Calculated properties

mullite-type Bi2Ga4O9
functional: r²SCAN
atomic volume: 13.0 A^3/atom
experiment: volume = 12.96 Å³/atom (diffraction)

stannite-type copper cobalt tin sulfide
functional: optB88-vdW
unit-cell parameter a: 5.418 Å
length of lattice vector c: 10.722 Å
experiment: a = 5.396, c = 10.789 Å (diffraction)

nantokite (copper(I) chloride)
functional: r2SCAN+rVV10
C33: 67.1 GPa
C44: 11.2 GPa
C66: 11.2 GPa
experiment: C44 = 15.35 GPa (sphalerite)

CoGa3 (P4_2/mnm)
functional: rVV10
magnetization M: 0.00 μB/atom

Al2W3O12 (Pbcn)
functional: HSE06+D3
remark: D3 may have made this false
E_f: -2.37 eV atom⁻¹

C14 Laves phase NbFe2
functional: HSE
E_f: 0.04 eV atom⁻¹
experiment: formation enthalpy = -40.8 kJ/mol (C14 Laves (MgZn2 type), drop solution calorimetry)

anosovite-type tantalum(V) nitride
functional: r²SCAN
unit-cell parameter a: 3.873 Å
b-axis lattice constant: 10.261 Å
length of lattice vector c: 10.296 Å
experiment: a = 3.886, b = 10.212, c = 10.262 Å (diffraction, on the paper's own axes)

L12 FePt3
functional: DFT-LDA
remark: in its own antiferromagnetic order
magnetization M: 0.00 μB/atom
experiment: FePt3 (disordered fcc, Fm-3m): saturation moment per atom = 1 μB (disordered by cold working, low temperature)

Ba3Zr2S7 (P42/mnm)
functional: DFT-LDA
atomic volume: 25.3 A^3/atom
experiment: volume = 26.32 Å³/atom (153 K, diffraction)

A15 Mo3Al (Pm-3n)
functional: PBE0
E_f: -0.26 eV atom⁻¹

rock-salt rubidium bromide, on the r2SCAN+rVV10 structure
functional: AFQMC
remark: in a supercell of 8 atoms, carried to the infinite crystal by the RPA
atomic volume: 39.8 A^3/atom
experiment: volume = 40.65 Å³/atom (diffraction)

hexagonal phosphorus pentoxide (R3c)
functional: PET-OMat (a learned potential that was trained on PBE), at its own relaxed structure and not DFT's
E_f: -1.94 eV atom⁻¹
experiment: formation enthalpy = -2984 kJ/mol (hexagonal, 298.15 K, relative to white P)

Na2Be4(B2O5)(BO3)2 (P1), on the r2SCAN structure
functional: mTASK
calculated minimum direct energy gap: 8.73 eV

layered perovskite strontium pyroniobate (Cmc2_1)
functional: revPBE+D3
calculated band gap: 2.87 eV
experiment: band gap = 3.9 eV (layered perovskite)

rock-salt niobium carbide
functional: rev-vdW-DF2
Γ-point TO mode frequency: 529 1/cm
experiment: zone-centre TO phonon = 17 THz (zone-centre optical mode, TO and LO not distinguished)

HoPO4 (I41/amd)
functional: r2SCANh
remark: the highest of several in any direction
long-wavelength LO phonon frequency ωLO: 1208 1/cm